Simulation summary

compound; space group; system; functional; remark; atomic volume [Å^3/atom]; expt.
K2TaNbO6; P4mm; -1.5% uniaxial strain along [100]; PET-MAD-S 1.6 (machine-learned potential); -; 12.9; -
PdNi6Al; P4/mmm; -; PET-OMat-S (machine-learned potential); -; 11.6; -
wurtzite HgSe; -; -; r2SCAN meta-GGA; -; 29.7; HgSe (F-43m): volume 28.07 Å³/atom (diffraction)
Ca4CI4; I4/mmm; -; PET-MAD-S 1.6+D3(BJ) (machine-learned potential); -; 28.8; -
In2GaAlN4; Pm; +2% uniaxial strain along [001]; DFT (PBEsol); -; 13.3; -
wurtzite GaAs; P63mc; -3% biaxial strain in the (0001) plane; MS2; -; 21.9; unstrained GaAs (F-43m): volume 22.59 Å³/atom (diffraction)
Ba2ZrTiO6; Pmm2; +1% biaxial strain in the (001) plane; DFT (PBE); -; 14.5; -
rutile VO2; P42/mnm; -0.5% biaxial strain in the (001) plane; r2SCAN meta-GGA; doubtful; 9.6; unstrained VO2 (P42/mnm): volume 9.77 Å³/atom (diffraction)
WMoS6; Amm2; -; rVV10; -; 22.9; -
SrAl2ZrO6; R32; -; MACE-MPA-0+D3(BJ) (machine-learned potential); -; 10.3; -
Sr2ZrSnO6; I4/m; +1.5% biaxial strain in the (001) plane; r2SCAN meta-GGA; -; 13.9; -
stannite Cu2ZnGeSe4; I-42m; -; PET-OMat-S (machine-learned potential); -; 22.5; volume 21.73 Å³/atom (diffraction)
Cu; Fm-3m; -; DFT (PBE); -; 12.1; volume 11.79 Å³/atom (293 K, diffraction)
NbTi3Si2Ge2; Pmmm; +0.75% uniaxial strain along [010]; PET-OMat-S (machine-learned potential); -; 15.9; -
BN; Fmm2; -3.6% biaxial strain in the (010) plane; DFT-LDA; -; 8.1; unstrained BN (F-43m): volume 5.91 Å³/atom (diffraction)
La4Ni3O10; I4/mmm; +1.5% uniaxial strain along [001]; SevenNet-l3i5 (machine-learned potential); -; 12.5; unstrained La4Ni3O10 (Cmce): volume 12.16 Å³/atom (diffraction)
RhCo3Pt; R3m; +0.8% biaxial strain in the (0001) plane; DFT (PBEsol); -; 12.4; -
MgZnSe2; P63mc; -; PBE+D3; -; 24.3; -
W2Mo2S3Se5; P3m1; -1% biaxial strain in the (0001) plane; GFN1-xTB (tight binding); -; 18.2; -
Sr2HfTiO6; P4/mmm; -2% uniaxial strain along [100]; DFT (PBEsol); -; 12.7; -
HfGeSiO6; P2; -; DFT (PBE); -; 18.7; -
WMoSe2Te2; P3m1; -; PET-OMat-S+D3(BJ) (machine-learned potential); -; 21.9; -
LiNiSiO4; Imma; -; PBE+U; -; 9.2; -
PtCoO2 delafossite; -; +0.75% biaxial strain in the (11-20) plane; PET-OMAD-S (machine-learned potential); -; 10.2; -